DFT results

Pu2C3-type Th2C3 by DFT (r2SCAN) → modulus of rigidity 87 GPa, Young's modulus (Y) 218 GPa
BaMgZn12 intermetallic (space group Fm-3c) by DFT (r2SCAN) → net magnetization 0.00 μB per atom
La2O2Te (space group P-3m1) by DFT (r2SCAN) → atomic volume 22.7 Å^3/atom [lab value: La2O2Te (I4/mmm): volume = 22.26 Å³/atom (diffraction)]
La3YIn4Bi4Sb4 (space group Pm) by r2SCAN+rVV10 → crystallographic density D_x 7.96 g cm⁻³, E_hull (compound itself excluded from the hull) 25 meV/atom, E_coh 3.80 eV per atom, DOS at E_F 0.25 per eV per atom